First-principles data

PBEsol predicts that O1 Pb5 S4 [I4/mmm] has a formation energy of -0.6 eV atom⁻¹.
PBE gives Au1 Cr1 Se2 [P-3m1] a formation energy of -0.2 eV atom⁻¹.
PBEsol gives Ca1 N2 Sc1 Tl1 [R3m] a density of 6.760 g/cm^3, a mean nearest-neighbor separation of 2.259 Å, a lattice constant a of 3.403 Å, a length of lattice vector c of 23.32 Å and a mean Sc-site bond distance (CN = 3) of 2.123 Å.
rev-vdW-DF2 predicts that ordered Ge₀.₅Si₁.₅C₃ [R3m] (under 2 GPa pressure) has a theoretical band gap of 0.0 eV.
PBEsol predicts that Ba2 O6 Pb1 Ti1 [Amm2] has a mean atomic volume of 14 A^3/atom.
PBE+D3(BJ) predicts that S5 Se1 Sn3 [Cm] (shear strain of +2.25% between the [100] and [010] directions) (remark: doubtful: the k-points may have missed a band edge, or a crossing of bands) has a theoretical band gap of 1.0 eV.
In experiments on Cu3BiS3 (P212121), the smallest direct gap is 1.18 eV (film, 80 K, optical absorption onset). HSE06 predicts that wittichenite Cu₃BiS₃ (-3.6% (100) biaxial strain, out-of-plane dimension fixed) has a theoretical lowest direct bandgap of 1.264 eV.
LDA predicts that Mo2 Nb1 W1 [Pm] has a near-Fermi-level density of states (DOS, window half-width ≈ 0.2 eV) of 0.451 states/eV per atom.
GLLB-SC predicts that Au1 Br2 Na1 [R-3m] (under 0.5 GPa pressure) has a theoretical lowest direct bandgap of 2.316 eV.
LDA predicts that C2 Nb1 Si2 Sn1 [P3m1] has a near-Fermi-level density of states (DOS, window half-width ≈ 0.2 eV) of 0.687 states/eV per atom.
PBEsol predicts that F3 Li2 [R-3c] has a density of 2.500 g/cm^3, a mean nearest-neighbor separation of 1.935 Å, a lattice constant a of 4.721 Å, a length of lattice vector c of 14.63 Å and a mean Li-site bond distance (CN = 6) of 1.980 Å.
PET-OMAD-S (machine-learned potential) predicts that In3 P2 Sb1 [C222₁] has a formation energy of -0.1 eV atom⁻¹.
SevenNet-0 (machine-learned potential) predicts that Ca2Cd2SbAsI2 [Fmm2] (+3.6% shear strain between [001] and [100]) has an E_strained − E_unstrained of -1.732 meV per atom and a stress in shear of 0.037 GPa.
As measured, Pd (Fm-3m) has a bulk modulus of 180.8 GPa (298 K, isothermal). AM05 gives Pd [Fm-3m] a bulk modulus of 207 GPa.
PBEsol predicts that GePb6C [Pm] has a near-Fermi-level density of states (DOS, window half-width ≈ 0.2 eV) of 0.455 states/eV per atom.
Experimentally, Br2 Pb1 (Pnma) has an optical gap of 3.93 eV (8 K, two-photon excitation spectroscopy). GW (G0W0 from PBE) gives Br2 Pb1 [P6₃mc] a theoretical band gap of 3.7 eV.